HSE gives trigonal Hf1 N1 Nb1 in P3m1, trigonal a calculated E_gap of 0.0 eV.

HSE predicts that Mo2Si4O7(PO4)4 in P-1 has a calculated E_gap of 3.4 eV.

HSE predicts that monoclinic Cl8 K1 Pb2 Sc1 in P2/m, monoclinic has a calculated E_gap of 4.2 eV.

HSE gives rhombohedral Ca1 Ge1 O12 S3 in R3c, rhombohedral a calculated E_gap of 4.7 eV.

r²SCAN predicts that monoclinic Cu2 F8 Pd1 in P21/c, monoclinic has a calculated E_gap of 0.9 eV.

r²SCAN gives orthorhombic Cd2 K4 Pb1 Sn1 in Amm2, orthorhombic a calculated E_gap of 0.1 eV.

HSE gives tetragonal Cs2 F5 Hf1 O1 Rb1 in I4mm, tetragonal a calculated E_gap of 6.1 eV.

HSE predicts that tetragonal Ga4 Mn1 Se8 Zn1 in P-4, tetragonal has a calculated E_gap of 2.6 eV.

HSE predicts that monoclinic Ag1 Cr1 S4 Ti1 in P21/m, monoclinic has a calculated E_gap of 0.0 eV.

HSE gives monoclinic P6 Ra1 Sr1 in Cm, monoclinic a calculated E_gap of 0.6 eV.

HSE predicts that cubic F4 Li1 Sb1 in P213, cubic has a calculated E_gap of 6.7 eV.

HSE predicts that La2GeB2O8 in Pbcn has a calculated E_gap of 6.5 eV.

HSE predicts that Ba2C in P4/mmm has a calculated E_gap of 0.0 eV.

r²SCAN predicts that tetragonal ordered Zr0.2Ti0.8Co in P4/mmm, tetragonal has a calculated E_gap of 0.0 eV.

HSE gives monoclinic La2(C4O4)(SO4)2·4H2O in P21/c, monoclinic a calculated E_gap of 4.5 eV.

HSE predicts that Na6HgCl8 in Fm-3m has a calculated E_gap of 4.0 eV.

HSE predicts that La3BiSe2 in P-3m1 has a calculated E_gap of 0.0 eV.

HSE gives rhombohedral Ac1 Cs2 O12 U3 in R-3m, rhombohedral a calculated E_gap of 0.0 eV.

When SiP2 (Pnma) is measured, the optical gap is 2.06 eV (5.5 K, A-exciton photoluminescence). HSE gives o-SiP2 in Pnma, orthorhombic a calculated E_gap of 2.0 eV.

HSE predicts that monoclinic Ga1 In1 Se3 in C2/m, monoclinic has a calculated E_gap of 1.4 eV.

HSE predicts that orthorhombic N2 Ra1 V1 in Cmce, orthorhombic has a calculated E_gap of 1.2 eV.

HSE predicts that olivine-type Mn2SiSe4 has a calculated E_gap of 1.9 eV.

r2SCAN+U predicts that monoclinic Ga1 Mn1 O5 Pa1 in C2/c, monoclinic has a calculated E_gap of 2.3 eV.

HSE gives monoclinic C8H4MnO4 in P2/c, monoclinic a calculated E_gap of 3.5 eV.

HSE predicts that trigonal Mg4 O9 V2 in P-3c1, trigonal has a calculated E_gap of 3.5 eV.

r²SCAN predicts that monoclinic LaCH in C2/m, monoclinic has a calculated E_gap of 0.0 eV.

HSE predicts that tetragonal Cl2 F1 K1 Pd1 in P4/mmm, tetragonal has a calculated E_gap of 1.9 eV.

HSE predicts that monoclinic C15H18BrNO3 in P21, monoclinic has a calculated E_gap of 3.8 eV.

HSE gives monoclinic Br8 Tl2 U1 in C2/m, monoclinic a calculated E_gap of 0.0 eV.

HSE gives norbergite-type Fe3BO6 a calculated E_gap of 3.1 eV.

HSE predicts that rhombohedral Ga2 I6 Sn1 in R3, rhombohedral has a calculated E_gap of 2.6 eV.

HSE gives KPuGeO5 in C2/c a calculated E_gap of 2.2 eV.